Calculated properties

compound	space group	system	method	remark	result	measured
zinc blende MgSe	-	-	DFT-PBEsol	-	bulk modulus 48 GPa	MgSe (Fm-3m): bulk modulus = 62.8 GPa (powder, energy-dispersive X-ray diffraction under pressure)
tetragonal ordered Sn0.1Si0.9	#82	neutral interstitial Sn, tin-rich, 30 atoms/cell	MS1	doubtful: it includes the strain energy of another functional's geometry	formation energy 4.94 eV	-
trigonal Pd2Si	#157	-	rMGGAC	-	density of states within about 0.4 eV of the Fermi level 0.217 states/eV per atom	-
monoclinic Cu2GeS3	#8	-	DFT-PBEsol	doubtful: it relaxed to a cell whose proportions differ from the given one's by over 8%	density of states within about 0.4 eV of the Fermi level 0.138 states/eV per atom	-
tetragonal SrAl5Ga	#99	-	DFT-PBEsol	doubtful: the cell and its end members may not have kept one structure	energy of mixing from SrGa6 and SrAl6 in the P4/mmm structure -21.55 meV/atom	-
tetragonal K2NaTiOF5	#107	(100) surface plane, film thickness 8.8 Å	HSE12s	doubtful: it includes the strain energy of another functional's geometry	surface energy 0.41 J/m2	-
monoclinic CdSnGe2O6	#15	(001) surface plane, film thickness 10.5 Å	BLYP	-	electron affinity 3.91 eV	-
orthorhombic Hf6CN5	#65	(010) surface plane, film thickness 20.4 Å	DFT-HSE06	doubtful: it includes the strain energy of another functional's geometry	surface energy 1.43 J/m2	-
hexagonal ZrAu2Al	#194	(10-10) surface plane, film thickness 11.5 Å	DFT-PBEsol	-	density of states within about 0.2 eV of the Fermi level 0.559 states/eV per atom	-
Mg3ZnSi2O8	P-3m1	-	DD-RSH-CAM	-	calculated widest gap near the Fermi level 8.293 eV; calculated gap between filled and empty levels 8.293 eV	-
damiaoite (PtIn2)	-	substitutional Mn on the Pt site, 1 in every 8 substituted	DFT-PBEsol	-	substitution energy 2.42 eV	-
monoclinic CaHgAs	#12	-	DFT-r2SCAN	-	volume 25.7 Å³/atom	-
Hf4TaSSe9	P1	neutral Ta-on-Hf antisite (site 3 of 4), 30-atom cell, from the pure elements	mBEEF	doubtful: it includes the strain energy of another functional's geometry	formation energy 2.00 eV	-
trigonal CaMn2As2	#164	substitutional Bi on the As site, 1 in every 12 substituted	DFT-HSE06	-	calculated widest gap near the Fermi level 0.935 eV; calculated gap between filled and empty levels 0.935 eV; net spin moment of the cell 0.000 μB; largest spin moment on one atom 4.492 μB	-
rock-salt GaTe	Fm-3m	Bi substituting for Ga, 1 in 27	DFT-HSE06	doubtful	density of states within about 0.4 eV of the Fermi level 0.440 states/eV per atom	-
ScGe	Pnma	neutral Sc interstitial, 32-atom cell, Sc-rich	DFT-HSE06	doubtful: it includes the strain energy of another functional's geometry	formation energy 5.15 eV	-
Mn3N2	I4/mmm	Ca substituting for Mn (5-fold site), 1 in 24	DFT-HSE06	-	net spin moment of the cell 3.939 μB; largest spin moment on one atom 3.801 μB	-
tetragonal MoPt2Cu	#123	(110) surface plane, film thickness 5.8 Å	DFT-HSE06	-	calculated band gap 0.00 eV	-
trigonal Sr2CaAg3	#164	(10-10) surface plane, film thickness 4.6 Å	DFT-PBEsol	-	surface energy 0.63 J/m2	-
Zr3AgZn2	P4/mmm	Nb substituting for Zr (13-fold site), 1 in 12	DFT-HSE06	doubtful: it relaxed to a cell whose proportions differ from the given one's by over 8%	density of states within about 0.4 eV of the Fermi level 0.588 states/eV per atom	-
TiNi5Cu2	I4/mmm	-	EAM (force field)	-	volume 11.7 Å³/atom	-
orthorhombic Ti5VN3	#65	-	DFT-PBEsol	-	density of states within about 0.4 eV of the Fermi level 0.538 states/eV per atom	-
cubic LaPd3S4	#223	-	DFT-r2SCAN	-	lattice constant a 6.764 Å	a = 6.739 Å (cubic NaPt3O4 type, 300 K, powder XRD)
rhombohedral LaYGeSe	#160	substitutional Si on the Ge site, 1 in every 7 substituted	DFT-HSE06	doubtful: the average over energy may be far from the value at the Fermi level itself, and can even change the other way	density of states within about 0.4 eV of the Fermi level 0.189 states/eV per atom	-